Calculated properties

hexagonal strontium copper antimonide (SrCuSb) (space group P6₃/mmc), (112̄0) facet, d_slab = 6.7 Å; hybrid DFT (HSE06); calculated lowest direct band-gap energy E_dir 0.984 eV
monoclinic ordered Sn₀.₆Ge₀.₄SSe (space group Cm), ultrathin sheet, 2-layer; HISS; calculated lowest direct band-gap energy E_dir 1.157 eV
12H polytype of cadmium(II) iodide (space group P3̄m1); HSEsol; calculated lowest direct band-gap energy E_dir 3.340 eV [experiment: CdI2 (P63mc): smallest direct gap = 3.8 eV (at an unstated temperature, by optical reflectivity, on a single crystal)]
Hf5Se6Te4 (space group Cm), sheet, 2 layers; HSE06+D3(BJ); calculated lowest direct band-gap energy E_dir 0.406 eV
monoclinic Ag₂CdGeSe₃Te (010) (space group Cm), d_slab = 8.4 Å; DFT (r2SCAN); calculated lowest direct band-gap energy E_dir 1.398 eV
tetragonal ordered ZnSn₀.₅Ge₀.₅As₂ (100) (space group I4̄), d_slab = 11.5 Å; BEEF-vdW; calculated lowest direct band-gap energy E_dir 0.645 eV
monoclinic ordered W₀.₅Mo₀.₅S₀.₅Se₁.₅ (space group Pm), ultrathin sheet, 1-layer; HSE06@PBE; calculated lowest direct band-gap energy E_dir 1.970 eV
monoclinic ordered In₀.₂Al₀.₈As₀.₆Sb₀.₄ (010) (space group Cm), d_slab = 8.4 Å; DFT (r2SCAN); calculated lowest direct band-gap energy E_dir 1.519 eV
tetragonal ordered Ba₀.₅Sr₀.₅WO₄ (space group I4̄m2); DFT (r2SCAN); calculated lowest direct band-gap energy E_dir 5.064 eV
Y2NiZnO6 (space group R-3), (11-20) surface, 8.1 Å film; r2SCAN+rVV10; calculated lowest direct band-gap energy E_dir 0.729 eV
BaSrSbI (space group R3m), (11-20) surface, 7.3 Å film; hybrid DFT (HSE06); calculated lowest direct band-gap energy E_dir 1.199 eV
monoclinic CuGe₂P₃ (space group Cc); hybrid DFT (HSE06); calculated lowest direct band-gap energy E_dir 1.102 eV [experiment: CuGe2P3 (E1, F-43m): optical gap = 0.9 eV (powder, 300 K, diffuse reflection)]
hexagonal sodium gallium silicide (NaGaSi) (space group P6₃/mmc), (112̄0) facet, d_slab = 4.1 Å; DFT (PBEsol); calculated lowest direct band-gap energy E_dir 0.656 eV
orthorhombic tin germanide (SnGe₂) (space group Imma), (110) facet, H-terminated 8.0 Å slab; DFT (PBEsol); calculated lowest direct band-gap energy E_dir 1.390 eV
rhombohedral ordered Ga₀.₄Al₀.₆As₀.₄Sb₀.₆ (112̄0) (space group R3m), d_slab = 6.3 Å; HSE12s; calculated lowest direct band-gap energy E_dir 0.667 eV
monoclinic ordered Cd₀.₇₅Zn₀.₂₅S₀.₇₅Te₀.₂₅ (space group Cm); DFT (r2SCAN); calculated lowest direct band-gap energy E_dir 0.721 eV